PET-MAD-S 1.6 (machine-learned potential) predicts that InGa2P3 (Imm2) (at 1 GPa) has a bulk modulus of 78 GPa. SevenNet-l3i5 (machine-learned potential) predicts that tetragonal PbFeO2 (P4/mmm) (remark: doubtful: it relaxed to a cell whose proportions differ from the given one's by over 8%) has a bulk modulus of 120 GPa. DFT (PBE) predicts that orthorhombic ordered Sn0.5Si0.5O2 (Cmmm) has a bulk modulus of 222 GPa. MACE-MPA-0 (machine-learned potential) gives monoclinic Ca2Bi2O5 (P21/c) a bulk modulus of 45 GPa. PBE+D3(BJ) gives rhombohedral Bi2Te3 (R-3m) a bulk modulus of 38 GPa. In experiments on Bi2Te3 (R-3m), the bulk modulus is 37.4 GPa (at room temperature). DFT (PBEsol) predicts that tetragonal ordered Cs0.5Rb0.5F (P4/mmm) has a bulk modulus of 33 GPa. PET-OMat-S (machine-learned potential) gives tetragonal AlVSe4 (I-4) a bulk modulus of 14 GPa. PET-OMAD-S (machine-learned potential) gives PdAgCu2 (P4/mmm) a bulk modulus of 149 GPa. MACE-MPA-0 (machine-learned potential) gives monoclinic ordered Ga0.2Al0.8As (Cm) a bulk modulus of 81 GPa. CHGNet 0.3.0 (machine-learned potential) predicts that rhombohedral Al2O3 (R-3) has a bulk modulus of 164 GPa. Experimentally, Al2O3 (phase not stated) has a bulk modulus of 250.5 GPa (isothermal, ultrasonic). MACE-MPA-0 (machine-learned potential) gives monoclinic NiPtGeSi (Pm) a bulk modulus of 151 GPa. DFT (PBEsol) gives hexagonal HfWN2 (P-6) a bulk modulus of 305 GPa. DFT (PBE) predicts that cubic Ru2FeBi (Fm-3m) has a bulk modulus of 170 GPa. DFT (PBE) gives Ca2GeO4 (Pbam) a bulk modulus of 126 GPa. DFT (PBEsol) gives perovskite KMgF3 (Pm-3m) a bulk modulus of 73 GPa. As measured, it has a bulk modulus of 75.1 GPa (adiabatic). GFN1-xTB (tight binding) gives trigonal ordered Sn0.25Si0.75 (P3m1) a bulk modulus of 74 GPa. PET-OMat-S (machine-learned potential) predicts that trigonal TiIrAl (P3m1) has a bulk modulus of 142 GPa. PET-OMat-S (machine-learned potential) gives hexagonal Cr4GaSiC2 (P-6m2) a bulk modulus of 183 GPa. r2SCAN meta-GGA predicts that Ti4C3N (Pm-3m) has a bulk modulus of 276 GPa. DFT (PBEsol) predicts that AlN (P63/mmc) has a bulk modulus of 252 GPa. Experiment gives AlN (P63mc) a bulk modulus of 205 GPa. PET-OMat-S (machine-learned potential) gives tetragonal ordered AlP0.5As0.5 (P-4m2) a bulk modulus of 74 GPa. DFT (PBEsol) gives B1 HfN a bulk modulus of 292 GPa. Experimentally, HfN (Fm-3m) has a bulk modulus of 306 GPa (rock salt, from single-crystal elastic constants). PET-OMat-S (machine-learned potential) predicts that tetragonal Ba2AlTaSe6 (P4/mmm) has a bulk modulus of 57 GPa. SevenNet-0+D3(BJ) (machine-learned potential) gives rhombohedral ordered AlIn0.5Ga0.5S3 (R3) a bulk modulus of 89 GPa. MACE-MPA-0 (machine-learned potential) gives cubic ordered Ge0.125Si0.875 (P-43m) a bulk modulus of 84 GPa. EAM (force field) predicts that orthorhombic CoPdPt2Ni4 (Pmmm) has a bulk modulus of 201 GPa. MACE-MPA-0+D3(BJ) (machine-learned potential) gives trigonal ordered W0.5Mo0.5S1.75Se0.25 (P3m1) a bulk modulus of 70 GPa. MACE-MPA-0 (machine-learned potential) predicts that orthorhombic Ru3O8 (Cmmm) has a bulk modulus of 230 GPa. MACE-MPA-0+D3(BJ) (machine-learned potential) predicts that triclinic Ga2Ge4O11 (P-1) has a bulk modulus of 41 GPa. PET-OMat-S (machine-learned potential) gives LiBeBi (P4/nmm) a bulk modulus of 35 GPa. DFT-LDA predicts that simple cubic As has a bulk modulus of 94 GPa. In experiments on As (R-3m), the bulk modulus is 41.2 GPa (single crystal, single-crystal X-ray diffraction in helium at room temperature). PET-MAD-S 1.6 (machine-learned potential) predicts that hexagonal Ca2Y2CSb2 (P-6m2) has a bulk modulus of 51 GPa.